Calculated properties

TiPd3SiGe in P-6m2, no. 187 by DFT (r2SCAN) → density of states N(E) averaged over approximately E_F ± 0.2 eV 0.571 states/eV per atom
NbMnNi2 in I4/mmm, on the lattice of MoMnNi2 by r2SCAN+rVV10 → density of states N(E) averaged over approximately E_F ± 0.2 eV 0.575 states/eV per atom, avg. Fermi velocity v_F 4.298 10⁵ m/s, spin polarisation near the Fermi level -48.47 %, largest atomic spin magnetic moment 2.777 μB
Ga3AlAsSb3 in R3m, no. 160 by r2SCAN+D4 → density of states N(E) averaged over approximately E_F ± 0.2 eV 0.026 states/eV per atom
A15 V3Ga in Pm-3n, spins alternating (111) planes by DFT-PBEsol → density of states N(E) averaged over approximately E_F ± 0.2 eV 1.829 states/eV per atom, energy relative to the ferromagnetically initialized configuration 0.00 meV per V atom
full-Heusler Co2FeSi by vdW-DF → density of states N(E) averaged over approximately E_F ± 0.2 eV 1.209 states/eV per atom, avg. Fermi velocity v_F 1.983 10⁵ m/s, spin polarisation near the Fermi level -69.20 %, largest atomic spin magnetic moment 2.874 μB [measured: ordered moment 2.6 μB (L2_1 full Heusler, for Fe, 300 K, XMCD at L2)]
MAX-phase Mo2GaC, -2.4% uniaxial deformation along [0001], cell otherwise fixed by DFT (LDA) → density of states N(E) averaged over approximately E_F ± 0.2 eV 0.554 states/eV per atom
HgMnTe2 in P3m1, no. 156 by LDA+SOC (remark: not the ground state) → density of states N(E) averaged over approximately E_F ± 0.2 eV 0.293 states/eV per atom, avg. Fermi velocity v_F 2.260 10⁵ m/s, largest atomic spin magnetic moment 4.194 μB
Nb3Zn2 in I4/mmm, no. 139 by hybrid DFT (HSE06) → density of states N(E) averaged over approximately E_F ± 0.2 eV 0.604 states/eV per atom
Ca3Mg in Cmcm, -0.75% uniaxial strain along [001] by DFT-PBEsol → density of states N(E) averaged over approximately E_F ± 0.2 eV 1.291 states/eV per atom
AgAu2Sb in Pmmm, no. 47 by DFT-PBEsol → density of states N(E) averaged over approximately E_F ± 0.2 eV 0.355 states/eV per atom
NbPt2Co in P4/mmm, no. 123 by DFT (r2SCAN) → density of states N(E) averaged over approximately E_F ± 0.2 eV 0.393 states/eV per atom, avg. Fermi velocity v_F 2.908 10⁵ m/s, isotropic shear modulus μ (Hill approximation) 130.6 GPa, modulus of elasticity (Hill average) 337.1 GPa, elastic stiffness constant C11 399.3 GPa, elastic stiffness constant C12 209.8 GPa
Ag in Im-3m, +3.6% uniaxial strain along [001], other dimensions held by DFT (r2SCAN) → density of states N(E) averaged over approximately E_F ± 0.2 eV 0.272 states/eV per atom, avg. Fermi velocity v_F 14.47 10⁵ m/s, E_strain 4.078 meV/atom, tension-positive uniaxial stress 2.641 GPa
TiCu2 in Cmmm, no. 65 by DFT (r2SCAN) → density of states N(E) averaged over approximately E_F ± 0.2 eV 0.834 states/eV per atom
Sc2YS in R-3m, no. 166 by DFT-PBEsol → density of states N(E) averaged over approximately E_F ± 0.2 eV 1.322 states/eV per atom, avg. Fermi velocity v_F 1.732 10⁵ m/s, isotropic shear modulus μ (Hill approximation) 27.90 GPa, modulus of elasticity (Hill average) 72.59 GPa, elastic stiffness constant C11 108.5 GPa, elastic stiffness constant C12 36.92 GPa
Co3Si in P6_3/mmc, no. 194 by WC → density of states N(E) averaged over approximately E_F ± 0.2 eV 1.099 states/eV per atom
Fe2Mn3Pt2Ni in Pmm2, +3% biaxial strain in the (001) plane, other dimensions held by DFT-PBEsol → density of states N(E) averaged over approximately E_F ± 0.2 eV 1.149 states/eV per atom, spin polarisation near the Fermi level 14.44 %, largest atomic spin magnetic moment 3.039 μB, average of the two in-plane principal stresses (tension taken as positive) 10.34 GPa
SrZrNi2Sb2 in R3m, no. 160 by DFT (LDA) → density of states N(E) averaged over approximately E_F ± 0.2 eV 0.152 states/eV per atom
AuZrP2 in P4/nmm by SCAN → density of states N(E) averaged over approximately E_F ± 0.2 eV 0.354 states/eV per atom
HfW2Sn in P2_1/m, no. 11 by DFT (r2SCAN) → density of states N(E) averaged over approximately E_F ± 0.2 eV 0.494 states/eV per atom
Cu3Pd3In2SnSb in Pm, no. 6, +0.5% isotropic strain within the (001) plane by DFT (r2SCAN) → density of states N(E) averaged over approximately E_F ± 0.2 eV 0.270 states/eV per atom, average of the two in-plane principal stresses (tension taken as positive) 0.900 GPa
SrRuO3 (SRO) in I4/mcm, no. 140 by r2SCAN+rVV10 → density of states N(E) averaged over approximately E_F ± 0.2 eV 0.249 states/eV per atom, spin polarisation near the Fermi level -85.82 %, largest atomic spin magnetic moment 1.431 μB [measured: SrRuO3 (perovskite, Pnma): ordered moment 1.4 μB (for Ru, neutron diffraction)]
Re2MoTe6 in C2/m, at 6 GPa by rev-vdW-DF2 → density of states N(E) averaged over approximately E_F ± 0.2 eV 0.480 states/eV per atom
hexagonal zirconium monoxide in P-62m, no. 189, +1.5% isotropic strain within the (0001) plane by DFT (LDA) → density of states N(E) averaged over approximately E_F ± 0.2 eV 0.077 states/eV per atom
HfH2Te2 in C2/m by r2SCAN+D3(BJ) → density of states N(E) averaged over approximately E_F ± 0.2 eV 0.116 states/eV per atom, isotropic shear modulus μ (Hill approximation) 10.20 GPa, modulus of elasticity (Hill average) 24.00 GPa, Poisson's ratio (Hill) 0.177
anti-NiAs-type niobium nitride, ε_[11-20] = +3%, uniaxial by rev-vdW-DF2 → density of states N(E) averaged over approximately E_F ± 0.2 eV 0.213 states/eV per atom, avg. Fermi velocity v_F 4.504 10⁵ m/s
W2Ru5Pt in Amm2, no. 38 by DFT (LDA) → density of states N(E) averaged over approximately E_F ± 0.2 eV 0.646 states/eV per atom
CuMoFe2Pt4 in P4/mmm, no. 123 by vdW-DF-cx → density of states N(E) averaged over approximately E_F ± 0.2 eV 0.664 states/eV per atom, spin polarisation near the Fermi level -13.05 %, largest atomic spin magnetic moment 2.861 μB
HfTi3Ge4 in Pmmm, no. 47 by DFT (r2SCAN) → density of states N(E) averaged over approximately E_F ± 0.2 eV 0.435 states/eV per atom
PdAu4 in Immm by rVV10 → density of states N(E) averaged over approximately E_F ± 0.2 eV 0.348 states/eV per atom
Co2Cu3Ni3 in Pm, no. 6 by DFT (LDA) → density of states N(E) averaged over approximately E_F ± 0.2 eV 1.042 states/eV per atom, spin polarisation near the Fermi level -67.88 %, largest atomic spin magnetic moment 1.600 μB
CdSnBi2 in P4/mmm, no. 123 by MN15-L → density of states N(E) averaged over approximately E_F ± 0.2 eV 0.546 states/eV per atom, avg. Fermi velocity v_F 8.453 10⁵ m/s
Y2Ni3ZnGe4 in P-4m2, no. 115, pressurized to 16 GPa by hybrid DFT (HSE06) → density of states N(E) averaged over approximately E_F ± 0.2 eV 0.239 states/eV per atom